Task: estimate the optB88-vdW result for Zn₃Cd₃S₅Se in Cm.
Answer: harmonic mean of the directional hole effective masses 0.358 m_e

Task: estimate the PET-MAD-S 1.6 (machine-learned potential) result for ordered CsCl₀.₅Br₀.₅ in P4mm.
Answer: formation enthalpy -2.20 eV/atom

Q: What does PW91 give for a nanosheet of WTaS₂Se₂ (in-plane ε_xx = ε_yy = +1.5%)?
A: The electronic density of states near the Fermi level (within about 0.2 eV) is 0.431 states/eV per atom.

Q: What does PBEsol give for NbWAs2P2 in Cm (+3% uniaxial strain along [001])?
A: The volume is 16.4 Å3/atom.

Task: estimate the PET-OMat-S+D3(BJ) (machine-learned potential) result for 1T-HfSe₂ in P3̄m1 (strained +3% in shear between [112̄0] and [0001]) (remark: without LO-TO splitting).
Answer: ω_max(Γ) 220 cm-1

Q: What does PBEsol give for MnLi₂F₅ in C2/c (remark: not the ground state)?
A: The shortest F nearest-neighbour distance is 1.844 Å and the longest F bond length in the first coordination shell is 2.291 Å.

Task: estimate the PBEsol result for AlGaInP₃ in Imm2 (+3% biaxial strain in (001), no Poisson relaxation) (remark: doubtful).
Answer: direction-averaged optical dielectric constant 10.52 and static refractive index n(0) averaged over directions 3.244

Q: What does PBE give for CuLiCl₂ in P4/mmm (remark: without LO-TO splitting)?
A: The ω_max(Γ) is 208 cm-1.

Task: estimate the HSE06 result for SrPbZr2O6 in P4/mmm (on the lattice of SrPbTi2O6).
Answer: calculated min. direct gap 4.827 eV

Task: estimate the PBE+D3(BJ) result for ordered ZrS₁.₅Te₀.₅ in P3m1.
Answer: cell parameter a 3.595 Å, c 12.52 Å, density 4.817 g/cm³, mean NN distance 2.625 Å, shortest S nearest-neighbour distance 2.517 Å and longest S bond length in the first coordination shell 2.596 Å

Task: estimate the PET-OMat-S (machine-learned potential) result for NiAs-type ScTe (+2% isotropic strain within the (0001) plane).
Answer: volume 26.5 Å3/atom

Task: estimate the optB88-vdW result for a nanosheet of InSbSeTe₂ (keeping the BiSbSeTe₂ lattice).
Answer: calculated min. direct gap 0.685 eV

Q: What does LDA give for InScSi₂O₇ in C2?
A: The calculated band gap is 3.57 eV.

Task: estimate the r2SCAN result for B₂SbAs in P4̄m2.
Answer: calculated band gap 0.95 eV

Task: estimate the PET-OMAD-S (machine-learned potential) result for cubic perovskite TiSrO₃ (under uniaxial strain of -1% in the [001] direction) (remark: without LO-TO splitting).
Answer: ω_max(Γ) 538 cm-1
As measured, unstrained TiSrO3 (cubic perovskite, Pm-3m) has a highest zone-centre phonon of 546 cm⁻¹ (earlier experimental reports).

Q: What does r2SCAN give for Zn₂Mg₅O₇ in C2/m?
A: The harmonic mean of the directional hole effective masses is 2.091 m_e.

Q: What does r2SCAN+D3(BJ) give for NbW3S8 in Imm2 (-3% biaxial strain in the (010) plane)?
A: The volume is 17.3 Å3/atom.

Q: What does WC give for ordered Co₂Si₀.₇₅Ge₀.₂₅ in Pm (remark: doubtful: the average over energy may be far from the value at the Fermi level itself, and can even change the other way)?
A: The electronic density of states near the Fermi level (within about 0.4 eV) is 1.004 states/eV per atom.

Task: estimate the CHGNet 0.3.0 (machine-learned potential) result for rock salt HgS.
Answer: Hill shear modulus 5.44 GPa, Young's modulus (Voigt–Reuss–Hill average) 15.85 GPa, c11 66.24 GPa, c12 58.36 GPa, c44 6.75 GPa and Hill-averaged Poisson ratio 0.457

Task: estimate the PBEsol result for Al₂LuLaO₆ in P4/mmm.
Answer: CBM effective mass 0.49 m_e

Task: estimate the GW (G0W0 from PBE) result for HgO in P3₂21 (+1.5% isotropic strain within the (0001) plane).
Answer: calculated band gap 2.23 eV
Measurements on unstrained HgO (Pnma) find a band gap of 2.2 eV (at an unstated temperature).

Task: estimate the PBEsol result for Cu₂AuI₃ in P3m1 (under uniaxial strain of -2.4% in the [112̄0] direction).
Answer: CBM effective mass 0.10 m_e

Task: estimate the PBE result for K5RbS6 in Amm2 (-1.5% biaxial strain in the (100) plane).
Answer: minimum optical phonon frequency ω_min at the Γ point (imaginary modes negative) 69.42 cm-1 and direction-averaged optical dielectric constant 3.076

Q: What does r2SCAN give for Si₂CGe in P4̄m2?
A: The electronic density of states near the Fermi level (within about 0.2 eV) is 0.162 states/eV per atom.